- orthorhombic TiCrCN (Pmmm, No. 47), (001) in-plane biaxial strain of +2.4%: DFT (PBEsol) N(E) within ~0.4 eV of EF 0.210 states/eV per atom, largest local spin magnetic moment μ_spin 2.560 μ_B
- trigonal Nb2CN (P3m1, No. 156), (0001) in-plane biaxial strain of -1.5%: DFT (PBEsol) unit-cell parameter a 3.217 Å, unit-cell parameter c 5.889 Å, theoretical density 6.663 g cm⁻³, average nearest-neighbor distance ⟨dNN⟩ 2.015 Å, minimum first-shell distance around Nb 2.011 Å, maximum first-shell bond length around niobium 2.083 Å
- orthorhombic SnGeO4 (Pmn2_1, No. 31), (010) in-plane biaxial strain of -1%: rigid-ion Morse (force field) strain energy 2.622 meV atom⁻¹, average in-plane stress (tensile positive) -3.985 GPa
- PbZn4SeTe4 (R3m): DFT (PBEsol) theoretical density 5.947 g cm⁻³, average nearest-neighbor distance ⟨dNN⟩ 2.620 Å, unit-cell parameter a 4.258 Å, unit-cell parameter c 56.45 Å, Zn-site bond length averaged over the 4 nearest neighbours 2.598 Å
- cubic In3ScN4 (Pm-3m, No. 221): HSE06 hybrid DFT theoretical minimum direct energy gap 1.915 eV
- Mg2Cd2HgSe5 (P3m1): PET-MAD-S 1.6 (machine-learned potential) Voigt–Reuss–Hill shear modulus 16.35 GPa, modulus of elasticity (Hill average) 44.02 GPa, C11 70.82 GPa, C12 38.52 GPa, C13 33.77 GPa, C33 75.94 GPa
- hexagonal Hg (P6/mmm, No. 191): DFT (PBE) N(E) within ~0.4 eV of EF 0.181 states/eV per atom
- trigonal SnHf2Sr3O9 (P-3m1, No. 164), (0001) in-plane biaxial strain of +0.8%: PET-OMAD-S (machine-learned potential) strain energy 1.575 meV atom⁻¹, average in-plane stress (tensile positive) 2.304 GPa
- monoclinic ZrHfO4 (Pc, No. 7), (100) in-plane biaxial strain of +2%: DFT (PBEsol) harmonic mean of the directional hole effective masses 2.748 mₑ, strain energy 10.65 meV atom⁻¹, average in-plane stress (tensile positive) 7.267 GPa
- cubic ReCa2LiO6 (Fm-3m, No. 225): DFT (PBEsol) average volume per atom 11.1 Å³/atom
- tetragonal Al4CuRu (P4/nmm, No. 129), (001) in-plane biaxial strain of -2%: PET-OMat-S (machine-learned potential) strain energy 4.757 meV atom⁻¹, average in-plane stress (tensile positive) -2.291 GPa
- tetragonal Mg2PCl (P-4m2, No. 115), cell parameters taken from Co2PCl: DFT (PBE) N(E) within ~0.2 eV of EF 0.365 states/eV per atom, mean carrier speed at the Fermi energy 7.062 10⁵ m/s
- tetragonal PbMg (P4/mmm, No. 123): DFT-LDA theoretical bandgap 0.00 eV
- trigonal MoNbN2 (P-3m1, No. 164), -2% strain applied along the [0001] axis: PET-OMat-S (machine-learned potential) strain energy 7.184 meV atom⁻¹, uniaxial stress (+ tensile, − compressive) -10.65 GPa
- V2MoS6 (P42/mnm), at 10 GPa: r2SCAN meta-GGA average volume per atom 16.5 Å³/atom
- pyrochlore Zr2Lu2O7 (Fd-3m, No. 227): DFT (PBEsol) average volume per atom 12.6 Å³/atom
- Si3C2Ge (I-4m2): revPBE N(E) within ~0.2 eV of EF 0.196 states/eV per atom
- GaScCl6 (R3): PET-OMat-S+D3(BJ) (machine-learned potential) bulk modulus 17 GPa
- α-Ga2O3 (R-3c, No. 167), (0001) in-plane biaxial strain of -3%: r2SCAN meta-GGA theoretical minimum direct energy gap 4.006 eV; vs lab value: unstrained Ga2O3 (corundum, R-3c): smallest direct gap = 5.32 eV
- β-Si3N4, (0001) in-plane biaxial strain of -2.4%: DFT-LDA average volume per atom 9.9 Å³/atom; vs lab value: unstrained Si3N4 (P63/m): volume = 10.39 Å³/atom (200 K, diffraction)
- hexagonal CO2 (P6_322, No. 182): DFT (PBE) theoretical density 2.719 g cm⁻³, average nearest-neighbor distance ⟨dNN⟩ 1.388 Å, unit-cell parameter a 4.118 Å, unit-cell parameter c 7.324 Å, C-site bond length averaged over the 4 nearest neighbours 1.396 Å; vs lab value: CO2 (solid, Pa-3): density = 1522 kg/m³ (213 K)
- fcc In: DFT (PBE) average volume per atom 27.5 Å³/atom; vs lab value: In (I4/mmm): volume = 25.49 Å³/atom (diffraction)
- cubic Be2Si (Fm-3m, No. 225), (001) in-plane biaxial strain of +1%: SevenNet-l3i5 (machine-learned potential) average volume per atom 12.3 Å³/atom
- monoclinic Zr3HfN4 (C2/m, No. 12), +1.2% strain applied along the [100] axis: r2SCAN meta-GGA N(E) within ~0.4 eV of EF 0.309 states/eV per atom
- Al (Fm-3m): DFT (PBEsol) N(E) within ~0.2 eV of EF 0.389 states/eV per atom, mean carrier speed at the Fermi energy 15.00 10⁵ m/s
- orthorhombic MgSiN2 (Pna2_1, No. 33), (010) in-plane biaxial strain of +1.2%: PBE0@PBE theoretical minimum direct energy gap 6.461 eV; vs lab value: MgSiN2 (Pna21): smallest direct gap = 6.35 eV (film, optical transmittance)
- trigonal Al2TeSe (P3m1, No. 156): r2SCAN meta-GGA (remark: doubtful: it includes the strain energy of another functional's geometry) formation enthalpy -0.62 eV/atom
- trigonal ZnS (P3m1, No. 156): DFT (PBE) average volume per atom 20.2 Å³/atom; vs lab value: ZnS (16-layer polytype, P63mc): volume = 19.78 Å³/atom (diffraction)
- ZnIn2Se4 (Aem2): SCAN (remark: doubtful: it includes the strain energy of another functional's geometry) energy relative to the I-4 ordering 10.24 meV atom⁻¹
- orthorhombic PdAg2O2 (Immm, No. 71): rSCAN theoretical minimum direct energy gap 1.111 eV
- monoclinic ZrHfN2 (C2/m, No. 12), -3.6% strain applied along the [010] axis: CHGNet 0.3.0 (machine-learned potential) strain energy 6.221 meV atom⁻¹, uniaxial stress (+ tensile, − compressive) -4.645 GPa
- tetragonal AlZn2CuSe4 (I-42m, No. 121): r2SCAN meta-GGA (remark: doubtful: it includes the strain energy of another functional's geometry) formation enthalpy -0.80 eV/atom